DFT results

Calculations on trigonal ordered CdSe₀.₅Te₀.₅ (P3m1, #156) (+0.8% equibiaxial strain in (0001)) with PET-OMAD-S+D3(BJ) (machine-learned potential) yield a cell volume per atom of 30.3 Å³ per atom.

With r2SCAN+rVV10, we obtain for trigonal Ag2 Cu1 Sn1 (P3m1, #156) (7.5 GPa) (remark: doubtful) a mean Fermi velocity ⟨v_F⟩ of 9.707 10⁵ m/s.

With DFT (PBEsol), we obtain for orthorhombic Ti1 W6 (Fmmm, #69) (+2.4% equibiaxial strain in (001)) a d_max from W to its first coordination shell of 2.801 Å and a (001) out-of-plane strain of -2.026 %.

With DFT (r2SCAN), we obtain for monoclinic Co3 K2 O6 Rb2 (C2/m, #12) a largest on-site spin moment of 1.570 μ_B.

With PBE+D3, we obtain for SrBiSbO6 (P312) (at 5 GPa) a calculated minimum direct band gap of 1.728 eV.

Calculations on rhombohedral CdTiO₃ (-2% equibiaxial strain in (0001)) with GLLB-SC yield a calculated minimum direct band gap of 5.243 eV. In experiments on CdTiO3 (R-3), the band gap is 4.03 eV (film, 174.85 nm, UV-Vis transmission).

Calculations on hexagonal C2 Si1 Ti1 (P6₃mc, #186) with SevenNet-0 (machine-learned potential) yield a C44 of 62.62 GPa.

With EAM (force field), we obtain for CsCl-type FeAl (uniaxially strained by +2% along [001]) (remark: without LO-TO splitting) a top zone-centre optical mode of 264 cm⁻¹.

With HSE06@PBE, we obtain for MgSO4 (Pnma) a calculated minimum direct band gap of 7.837 eV.

With DFT (PBE), we obtain for tetragonal Co1 Ni1 Sn1 Zn1 (P4mm, #99) a cell parameter a of 3.107 Å, a lattice constant c of 5.757 Å, a ρ of 9.018 g/cc, an average nearest-neighbor distance ⟨d_NN⟩ of 2.604 Å, a shortest Zn–neighbor distance in the first coordination shell of 2.586 Å and a d_max from Zn to its first coordination shell of 3.107 Å.

With DFT (LDA), we obtain for Ba2TiSnO6 (Fm-3m) a wavenumber of the lowest-lying optical phonon at the Brillouin zone centre (negative if imaginary) of 129.2 cm⁻¹, an average high-frequency dielectric constant of 5.275, a directionally averaged long-wavelength refractive index of 2.297 and a birefringence (n_e − n_o) of 0.000.

Calculations on trigonal ordered In₀.₂₅Ga₀.₇₅Se (P3m1, #156) with PBE+D3(BJ) yield a wavenumber of the lowest-lying optical phonon at the Brillouin zone centre (negative if imaginary) of 18.13 cm⁻¹.

Calculations on monoclinic Ga1 In1 O3 (Cm, #8) (uniaxially strained by -1.5% along [010]) with DFT (PBEsol) yield a cell parameter a of 12.25 Å, a b-axis lattice constant of 3.132 Å, a lattice constant c of 6.451 Å, a ρ of 6.492 g/cc, an average nearest-neighbor distance ⟨d_NN⟩ of 1.952 Å and a shortest Ga–neighbor distance in the first coordination shell of 1.864 Å.

With SCAN, we obtain for hexagonal As1 B2 N1 (P-6m2, #187) a calculated E_gap of 0.00 eV.

With DFT (r2SCAN), we obtain for rock-salt ZrS (Fm-3m, #225) (remark: doubtful) a DOS near E_F (about ±0.2 eV) of 0.645 states/eV per atom.

Calculations on rhombohedral ordered Zn₀.₇₅Hg₀.₂₅Se (R3m, #160) with DFT (PBEsol) yield a cell volume per atom of 23.9 Å³ per atom.

With DFT (PBE), we obtain for tetragonal Al1 Na1 Si1 (P4/nmm, #129) (ε_biax = +1% in the (110) plane, all other strains zero) (remark: without LO-TO splitting) a top zone-centre optical mode of 388 cm⁻¹.

With DFT (PBE), we obtain for monoclinic ordered InP₀.₂₅As₀.₅Sb₀.₂₅ (Pm, #6) an energy difference ΔE with respect to the Pmm2 ordered configuration of 4.282 meV per atom.

With AM05, we obtain for rhombohedral Bi1 Li1 O6 Pb2 (R3, #146) (ε_biax = -1.5% in the (0001) plane, all other strains zero) a calculated minimum direct band gap of 1.199 eV.

With DFT (PBEsol), we obtain for tetragonal Al1 As1 O4 (I-4, #82) (uniaxially strained by -1% along [001]) a wavenumber of the lowest-lying optical phonon at the Brillouin zone centre (negative if imaginary) of 136.1 cm⁻¹, an average high-frequency dielectric constant of 2.443, a directionally averaged long-wavelength refractive index of 1.563 and a birefringence (n_e − n_o) of 0.006. When unstrained Al1 As1 O4 (trigonal, P3121) is measured, the refractive index is 1.596 (at 589.6 nm).

With DFT (PBEsol), we obtain for rhombohedral Al2 Ba1 O6 Sn1 (R32, #155) (6 GPa) (remark: doubtful: the gap is so narrow that the bands may be inverted) a conduction-band effective mass of 0.17 m₀.

With SCAN, we obtain for PbSi5C5Sn (Cm) (remark: doubtful) a DOS near E_F (about ±0.4 eV) of 0.213 states/eV per atom.

With RPBE+D3, we obtain for hexagonal B4 N3 Sb1 (P-6m2, #187) a calculated E_gap of 0.00 eV.

Calculations on orthorhombic Eu1 Si1 Zn1 (Immm, #71) (-1.6% equibiaxial strain in (100)) with DFT (PBEsol) yield a DOS near E_F (about ±0.2 eV) of 1.647 states/eV per atom, a spin polarisation near the Fermi level of 87.95 % and a largest on-site spin moment of 6.491 μ_B.